Simulation summary

According to PET-OMat-S (machine-learned potential), rhombohedral V2IrC (No. 160) has a volume of 12 Å³/atom.
At the DFT-LDA level, tetragonal Al3P2Sb (No. 119) (biaxial ε_∥ = -2%, (001) plane) shows a volume of 22 Å³/atom.
According to MS0, hexagonal LaYO3 (No. 187) has a volume of 21 Å³/atom.
At the SevenNet-l3i5 (machine-learned potential) level, scheelite CaWO4 (-1.5% strain applied along the [001] axis) shows a volume of 14 Å³/atom. As measured, unstrained CaWO4 (I41/a) has a volume of 13.03 Å³/atom (diffraction).